barium platinum copper antimonide Ba2PtCuSb2 (P-6m2), biaxially strained by +3% in the (0001) plane by HSE06 hybrid DFT -> density of states within about 0.2 eV of the Fermi energy 0.387 states/eV per atom
platinum niobium selenide PtNb2Se6 (C2/m), pressurized to 1 GPa by GFN1-xTB (tight binding) -> density of states within about 0.2 eV of the Fermi energy 0.426 states/eV per atom
sodium titanium sulfide NaTiS2 (P-3m1) by SCAN+rVV10 -> density of states within about 0.2 eV of the Fermi energy 0.613 states/eV per atom, average band velocity magnitude at EF 3.106 10⁵ m/s
hafnium niobium gallium carbide HfNbGaC (Pm), keeping the TaNbGaC lattice by r2SCAN meta-GGA -> density of states within about 0.2 eV of the Fermi energy 0.355 states/eV per atom
Co-Pd-Pt compound Co2PdPt2 (C2/m), keeping the Co2PdNi2 lattice by DFT (PBEsol) -> density of states within about 0.2 eV of the Fermi energy 1.022 states/eV per atom, electron spin polarization in an energy window around EF -26.05 %, maximum atom-resolved spin moment 1.640 μ_B
Y-Rh-Zn compound Y3RhZn2 (P4/mmm) by r2SCAN+rVV10 (remark: doubtful) -> density of states within about 0.2 eV of the Fermi energy 0.678 states/eV per atom
Pb2ZnTe3 (Immm) by OFR2 -> density of states within about 0.2 eV of the Fermi energy 0.085 states/eV per atom
Nb4Al (Fmmm), -1.5% uniaxial strain along [001] by DFT (PBEsol) -> density of states within about 0.2 eV of the Fermi energy 0.993 states/eV per atom, ΔE vs. the undeformed cell 2.059 meV per atom, uniaxial stress (tension positive) -2.486 GPa
iron aluminum tin carbide Fe6AlSnC2 (Fm-3m) by r2SCAN meta-GGA -> density of states within about 0.2 eV of the Fermi energy 0.697 states/eV per atom, electron spin polarization in an energy window around EF -44.55 %, maximum atom-resolved spin moment 2.017 μ_B
ordered W0.2Mo0.8 (C2/m) by DFT-LDA -> density of states within about 0.2 eV of the Fermi energy 0.623 states/eV per atom
S1 Se1 Ta1, sheet, keeping the MoSSe lattice by optB88-vdW -> density of states within about 0.2 eV of the Fermi energy 0.842 states/eV per atom
TiPt3 (Pmmn) by MS0 -> density of states within about 0.2 eV of the Fermi energy 0.421 states/eV per atom
C5 Si3 Ta1 W1 (P3m1) by MVS -> density of states within about 0.2 eV of the Fermi energy 0.192 states/eV per atom
Mo5Al2C2N (R-3m) by r2SCAN meta-GGA -> density of states within about 0.2 eV of the Fermi energy 0.800 states/eV per atom
lanthanum platinum germanide LaPtGe2 (Cmcm) by vdW-DF-cx -> density of states within about 0.2 eV of the Fermi energy 0.368 states/eV per atom
chromium gallium germanide Cr6GaGe (Pm-3), +2.4% equibiaxial strain in (001), other strain components zero by r2SCAN meta-GGA -> density of states within about 0.2 eV of the Fermi energy 0.785 states/eV per atom, ΔE vs. the undeformed cell 23.27 meV per atom, avg. in-plane stress (+ = tension) 12.46 GPa
ordered SbGaSe1.5Te1.5 (P2/m), +1.8% shear deformation between [010] and [100] by TASK -> density of states within about 0.2 eV of the Fermi energy 0.312 states/eV per atom
Fe-Au compound FeAu (P4/mmm) by r2SCAN+rVV10 -> density of states within about 0.2 eV of the Fermi energy 0.556 states/eV per atom, average band velocity magnitude at EF 5.127 10⁵ m/s, electron spin polarization in an energy window around EF -56.76 %, maximum atom-resolved spin moment 3.186 μ_B; vs observed: FeAu (P4/mmm): ordered moment = 2.5 μB (film, for Fe)
zinc copper selenide Zn3CuSe4 (P-43m) by DFT-LDA (remark: doubtful: the average over energy may be far from the value at the Fermi level itself, and can even change the other way) -> density of states within about 0.2 eV of the Fermi energy 0.517 states/eV per atom
manganese boride Mn3B4 (Immm) by r2SCAN-L -> density of states within about 0.2 eV of the Fermi energy 0.467 states/eV per atom, electron spin polarization in an energy window around EF 10.08 %, maximum atom-resolved spin moment 2.057 μ_B; vs observed: ordered moment = 2.92 μB (orthorhombic, for Mn, 4.2 K, Mn I site)
yttrium nickel silicide YNi3Si2 (P6/mmm) by DFT (PBEsol) -> density of states within about 0.2 eV of the Fermi energy 0.748 states/eV per atom
scandium rhenium platinum silicide Sc2RePt3Si4 (P-4m2) by WC -> density of states within about 0.2 eV of the Fermi energy 0.439 states/eV per atom
Ti-Nb-Ni-Zn compound TiNbNi2Zn2 (P-3m1), biaxially strained by -1.5% in the (0001) plane by HLE17 -> density of states within about 0.2 eV of the Fermi energy 0.632 states/eV per atom
Mn6ZnGeN2 (P4/mmm) by r2SCAN meta-GGA -> density of states within about 0.2 eV of the Fermi energy 0.479 states/eV per atom, electron spin polarization in an energy window around EF -55.15 %, maximum atom-resolved spin moment 3.453 μ_B
Ca8Co (Fm-3m), +1.5% uniaxial strain along [110], other dimensions held by DFT-LDA (remark: doubtful) -> density of states within about 0.2 eV of the Fermi energy 0.816 states/eV per atom
Ag2 Cu1 K2 Pd1 S4 (Cm) by r2SCAN meta-GGA (remark: doubtful: the cell's symmetry or starting geometry may have kept it from a lower structure) -> density of states within about 0.2 eV of the Fermi energy 0.279 states/eV per atom
MnFe (P4/nmm) by BEEF-vdW -> density of states within about 0.2 eV of the Fermi energy 1.311 states/eV per atom, average band velocity magnitude at EF 1.914 10⁵ m/s, electron spin polarization in an energy window around EF 53.72 %, maximum atom-resolved spin moment 2.308 μ_B
Ta7V (Pmmm), -1.6% biaxial strain in the (100) plane by DFT (PBEsol) -> density of states within about 0.2 eV of the Fermi energy 1.392 states/eV per atom, ΔE vs. the undeformed cell 6.890 meV per atom, avg. in-plane stress (+ = tension) -4.262 GPa
Nb-Ir-Ga compound NbIrGa5 (P4/mmm), pressurized to 15 GPa by HSE06 hybrid DFT -> density of states within about 0.2 eV of the Fermi energy 0.299 states/eV per atom
Hf1 Se1 Ta1 Te3 (Pm) by HSE06 hybrid DFT -> density of states within about 0.2 eV of the Fermi energy 0.374 states/eV per atom
silver titanium nitride Ag2TiN2 (P-3m1) by r2SCAN+SOC -> density of states within about 0.2 eV of the Fermi energy 0.232 states/eV per atom
Zr-Ni-Al-Ga compound Zr3Ni3Al2Ga (Amm2) by WC -> density of states within about 0.2 eV of the Fermi energy 0.498 states/eV per atom